## Lu2Cu2SrPbSe6 (#38)
AM05 results
E_form: -1.27 eV/atom

## In3GaAl3P7 (#160), (0001)-plane biaxial strain: -1%
r2SCAN results
hole effective mass (harmonic mean over directions): 0.329 m_0
energy relative to the unstrained structure: 2.524 meV atom⁻¹
mean in-plane normal stress in the tension-positive convention: -1.778 GPa

## Cu3S2Se (#160)
HSE06 results
elastic tensor component C33: 127.9 GPa
elastic tensor component C44: 15.46 GPa
isotropic Poisson ratio (VRH): 0.440
vL (polycrystal): 4.244 km/s
polycrystalline transverse sound velocity: 1.394 km/s
Debye temperature from elastic wave velocities: 179.2 K

## Mg2AgAlS4 (#39)
PET-MAD-S 1.6 (machine-learned potential) results
bulk modulus K: 62 GPa

## SrAgAs (#187)
HSE06 results
average DOS within approximately ±0.2 eV of the Fermi level: 0.052 states/eV per atom
Voigt–Reuss–Hill shear modulus: 29.38 GPa
VRH Young's modulus: 74.21 GPa
elastic tensor component C11: 122.0 GPa
elastic tensor component C12: 50.16 GPa
elastic tensor component C13: 14.57 GPa

## Pb5S2SeTe2 (I4mm)
PBEsol results
cell volume per atom: 29.8 Å3/atom

## VPSiO (Pmc21)
PBEsol results
remark: not the ground state
ρ: 3.861 g/cm3
average nearest-neighbor distance ⟨dNN⟩: 1.979 Å
lattice parameter a: 3.364 Å
cell length b: 6.763 Å
lattice parameter c: 4.765 Å
V-site bond length averaged over the 5 nearest neighbours: 2.381 Å

## Mo2Cr2C3 (#12)
SevenNet-l3i5 (machine-learned potential) results
Voigt–Reuss–Hill shear modulus: 66.79 GPa
VRH Young's modulus: 171.6 GPa
isotropic Poisson ratio (VRH): 0.284
vL (polycrystal): 5.545 km/s
polycrystalline transverse sound velocity: 3.044 km/s
Debye temperature from elastic wave velocities: 455.3 K

## RhCu3Al6 (#156)
r2SCAN results
elastic tensor component C33: 311.5 GPa
elastic tensor component C44: 80.43 GPa
isotropic Poisson ratio (VRH): 0.223
vL (polycrystal): 6.879 km/s
polycrystalline transverse sound velocity: 4.107 km/s
Debye temperature from elastic wave velocities: 551.3 K

## MgNi5Al2 (#139)
PET-OMat-S (machine-learned potential) results
elastic tensor component C44: 109.2 GPa
isotropic Poisson ratio (VRH): 0.340
vL (polycrystal): 5.778 km/s
polycrystalline transverse sound velocity: 2.847 km/s
Debye temperature from elastic wave velocities: 415.3 K

## Mo6InSi (P4/mmm), on the lattice of Mo6AlSi
PBEsol results
average DOS within approximately ±0.2 eV of the Fermi level: 0.831 states/eV per atom
elastic tensor component C11: 274.3 GPa
elastic tensor component C12: 323.5 GPa
elastic tensor component C13: 240.0 GPa
elastic tensor component C33: 321.3 GPa
elastic tensor component C44: 74.06 GPa

## InSbSSe2 (#156), -1% strain applied along the [11-20] axis
r2SCAN+D3(BJ) results
hole effective mass (harmonic mean over directions): 0.518 m_0
median optical transition energy E_med: 3.461 eV
energy relative to the unstrained structure: 0.438 meV atom⁻¹
σ (uniaxial, tension positive): -0.518 GPa

## C6H2F4O2 (P21/c)
MS1 results
calculated energy gap: 3.46 eV

## ordered In0.5Sc0.5N (#164)
rev-vdW-DF2 results
E_form: -0.92 eV/atom

## TiO (#189), (0001) biaxial strain, ε∥ = +1.5%, ε⊥ = 0
r2SCAN results
average DOS within approximately ±0.2 eV of the Fermi level: 0.119 states/eV per atom
mean in-plane normal stress in the tension-positive convention: 7.779 GPa

## MoS3 (P63)
rSCAN results
hole effective mass (harmonic mean over directions): 2.938 m_0

## ordered Cd0.125Hg0.375Zn0.5S (#156)
r2SCANh results
calculated Eg^dir: 1.265 eV

## Y2GaAlN4 (C2/m), -1% uniaxial strain along [010]
TASK results
remark: doubtful
electron band mass: 0.38 m_0

## CaRhO6Br (#149), fixed SrRhO6Br cell
MS2 results
electron band mass: 1.60 m_0

## Cs2MoI3Br3 (P-3m1)
rMGGAC results
magnetic moment per atom: 0.22 Bohr magnetons per atom

## Ca2ZnSn (#225)
LDA results
reflectance (589 nm): 52.50 %
index of refraction at 589 nm: 2.823
imaginary part of the refractive index at 589 nm: 3.026
index of refraction at 193 nm: 0.711
imaginary part of the refractive index at 193 nm: 1.367

## Na3ScCl6 (#148)
PBEsol results
calculated Eg^dir: 4.123 eV

## B5P2AsSb2 (Imm2)
PBEsol results
cell volume per atom: 14.3 Å3/atom

## LuGa2Al2 (#139), (001) biaxial strain, ε∥ = +2%, ε⊥ = 0
AM05 results
calculated energy gap: 0.00 eV

## MoGeO2 (#156)
rev-vdW-DF2 results
cell volume per atom: 12.2 Å3/atom

## ordered Ba2Ir2GaSi0.5Ge0.5 (#107), fixed Ca4Ir4Ga2SiGe cell
r2SCAN results
average DOS within approximately ±0.4 eV of the Fermi level: 0.491 states/eV per atom

## ordered Cs2AgAs0.5P0.5 (#38)
CAM-B3LYP results
calculated energy gap: 4.13 eV

## Cr2HfVN4 (#160)
SevenNet-l3i5 (machine-learned potential) results
lowest optical-branch frequency at the BZ center (negative for an imaginary mode): 76.97 cm-1

## MgIn2P2 (P63/mmc)
MS1 results
E_form: -0.29 eV/atom

## MnAu6Ag2 (#12), (100)-plane biaxial strain: +2.4%
PBEsol+DMFT results
max. long-lived d moment (PM state): 3.951 Bohr magnetons
maximum equal-time d-shell moment: 4.026 Bohr magnetons

## Hg2Mg4S3Se3 (#156)
MACE-MPA-0+D3(BJ) (machine-learned potential) results
bulk modulus K: 53 GPa

## RbCoC4O4 (I-4)
r2SCAN results
cell volume per atom: 17.3 Å3/atom
lab value: RbCoC4O4 (C2/c): volume 19.09 Å³/atom (diffraction)